First-principles data

## Pb₂SiGe₃ [P3m1, no. 156], (0001) biaxial strain, ε_∥ = +3%, ε_⊥ = 0
SCAN results
DOS near E_F (about ±0.2 eV): 0.176 states/eV per atom

## GeTiO₃ [Pm3̄m, no. 221]
LDA results
remark: without LO-TO splitting
top zone-centre optical mode: 607 cm-1

## TiMo₂WTe₈ [Pmm2, no. 25], (010) biaxial strain, ε_∥ = +3%, ε_⊥ = 0
rev-vdW-DF2 results
average distance from each atom to its closest neighbor: 2.762 Å
shortest W–neighbor distance in the first coordination shell: 2.760 Å
longest W bond length in the first coordination shell: 2.760 Å

## B1 lithium chloride, pressurized to 6 GPa
LDA results
conduction-band effective mass: 0.39 m_e

## MgCuSbBr [P4/mmm]
PET-OMat-S (machine-learned potential) results
minimum optical phonon frequency ω_min at the Γ point (imaginary modes negative): -51.89 cm-1

## Ba₄ZrTiSn₂O₁₂ [I4/mmm, no. 139], +1% isotropic strain within the (100) plane
PBEsol results
c-axis length: 16.56 Å
calculated density: 6.599 g/cm3
average distance from each atom to its closest neighbor: 2.209 Å
shortest Ti–neighbor distance in the first coordination shell: 2.000 Å
longest Ti bond length in the first coordination shell: 2.002 Å
lattice strain perpendicular to the (100) planes: -0.626 %

## Ti₂SiGeN₄O₂ [P1, no. 1], -1% isotropic strain within the (001) plane
r2SCAN+rVV10 results
m_h* (harmonic average over directions): 1.694 m_e

## BaCaZr₂O₆ [P4/mmm, no. 123]
PET-OMat-S (machine-learned potential) results
cell volume per atom: 14.7 Å³ per atom

## rock-salt rubidium chloride [Fm3̄m, no. 225]
r2SCAN results
cell volume per atom: 36.1 Å³ per atom
expt.: volume 35.60 Å³/atom (diffraction)

## RhRu₂Ni [P3m1, no. 156]
PBE results
basal-plane ρλ: 5.486 10⁻¹⁶ Ω m²
ρ_0λ along c: 6.107 10⁻¹⁶ Ω m²

## In₄Te₂SeS [P3m1, no. 156]
PBE+D3(BJ) results
a: 4.159 Å
c-axis length: 16.78 Å
calculated density: 5.453 g/cm3
average distance from each atom to its closest neighbor: 2.723 Å

## B1 indium monoantimonide
PBE results
calculated band gap: 0.00 eV
expt.: InSb (sphalerite, F-43m): band gap 0.17 eV (300 K, direct)

## A15 V3Pt [Pm-3n], +3% biaxial strain in the (110) plane
PBE results
remark: doubtful
energy difference ΔE with respect to the unstrained lattice: 26.30 meV/atom

## VWO₅ [I4mm, no. 107]
PET-OMAD-S (machine-learned potential) results
cell volume per atom: 16.4 Å³ per atom

## PbGe₇ [Pmm2, no. 25]
PBE results
compression modulus: 49 GPa

## YSc₂GaN₄ [R3m, no. 160]
PET-OMAD-S (machine-learned potential) results
compression modulus: 190 GPa

## MgCu3O4 [P-43m], at 8 GPa
PBEsol results
calculated band gap: 0.00 eV

## Hf2Ti3B2C3 [Cm], -1% biaxial strain in the (010) plane
LDA results
DOS near E_F (about ±0.2 eV): 0.302 states/eV per atom

## Fe₂Pt₃Mn₃ [P4̄m2, no. 115]
PET-OMat-S (machine-learned potential) results
remark: not the ground state
elastic constant C44: 95.43 GPa
Poisson's ratio ν_H in the Hill approximation: 0.207

## AlTaO₄ (aluminum orthotantalate) [P4̄m2, no. 115], lattice fixed to that of ScTaO₄
PBE results
calculated band gap: 2.54 eV

## Cs₂Se (dicesium selenide) [P6₃/mmc, no. 194]
PBEsol results
a: 5.928 Å
c-axis length: 7.800 Å
calculated density: 4.824 g/cm3
average distance from each atom to its closest neighbor: 3.582 Å
expt.: Cs2Se (phase not stated): density 4.39 g/cm³ (pycnometric)

## Fe₂SbBr [R3̄m, no. 166]
PET-OMat-S (machine-learned potential) results
elastic constant C11: 51.97 GPa
elastic constant C12: 83.72 GPa
elastic constant C13: 27.42 GPa
elastic constant C33: 60.93 GPa
elastic constant C44: -7.76 GPa

## L12 AuAg₃
EAM (force field) results
compression modulus: 113 GPa

## Ge₃CoP₃ [P2₁, no. 4]
PBE results
cell volume per atom: 17.0 Å³ per atom

## WReSe₄ [P2₁/m, no. 11]
optB88-vdW results
calculated band gap: 0.00 eV

## Sc₂O₂Se [I4/mmm, no. 139], pressurized to 15 GPa
PBE results
calculated direct gap E_g,dir: 2.089 eV

## InGa3Al2As6 [P3m1], -1% biaxial strain in the (11-20) plane
PBEsol results
calculated direct gap E_g,dir: 0.242 eV

## K₂TaNbO₆ [P4/mmm, no. 123], shear strain of +5.4% between the [001] and [100] directions
LDA results
energy difference ΔE with respect to the unstrained lattice: 11.06 meV/atom
τ_shear: 5.353 GPa

## Ca₃ScCrO₆ [R3̄c, no. 167]
PBE+U results
max. atomic spin moment m_s: 2.850 μB

## Zr4Ir7Co [C2/m]
PET-OMat-S (machine-learned potential) results
formation enthalpy: -0.67 eV/atom

## tetragonal tungstia [P4/nmm, no. 129], -0.75% isotropic strain within the (001) plane
PBEsol results
a: 5.297 Å
c-axis length: 3.941 Å
calculated density: 6.962 g/cm3
average distance from each atom to its closest neighbor: 1.828 Å
shortest O–neighbor distance in the first coordination shell: 1.765 Å
longest O bond length in the first coordination shell: 1.891 Å
expt.: unstrained WO3 (P21/c): density 7.16 g/cm³; unstrained WO3 (P4/nmm): a = 5.303, c = 3.935 Å (diffraction)

## Sr2MnVO6 [P4/mmm]
PBEsol results
magnetization M: 0.28 μ_B/atom